hybrid DFT (HSE06) run on La2LiNbO6 [#14], (001) biaxial strain, ε = -2.4% finished: unit cell dimension a = 5.465 Å, b-axis length = 5.652 Å, unit cell dimension c = 9.770 Å, crystallographic density Dx = 6.264 g/cm^3, average nearest-neighbor distance ⟨dNN⟩ = 2.060 Å, d_min(La–first shell) = 2.349 Å [expt.: La2LiNbO6 (P21/c): a = 5.616, b = 5.767 Å (293 K, neutron powder diffraction, on the paper's own axes)]
DFT (r2SCAN) run on Ti3N2 [R-3c], on the lattice of Zr3N2 finished: N(E) within ~0.2 eV of EF = 0.581 states/eV per atom
DFT (PBEsol) run on RbCrSnSe4 [P1] finished: volume = 28.5 Å³ per atom
SevenNet-l3i5 (machine-learned potential) run on Al2O6PbSn [#123] finished: lowest optical-branch frequency at the BZ center (negative for an imaginary mode) = -204.4 1/cm
MACE-MPA-0 (machine-learned potential) run on Fe5Te4 [#87] finished: lowest optical-branch frequency at the BZ center (negative for an imaginary mode) = 67.47 1/cm
DSH run on C9H5N [P-1], at 1 GPa (remark: doubtful: the k-mesh, or the interpolation on it, may be too coarse) finished: calculated bandgap = 4.70 eV
DFT (r2SCAN) run on CLu6N2 [#12] finished: bulk elastic modulus = 93 GPa
LAK run on Ca3Cl2Cu2O4 [#139] finished: N(E) within ~0.4 eV of EF = 0.142 states/eV per atom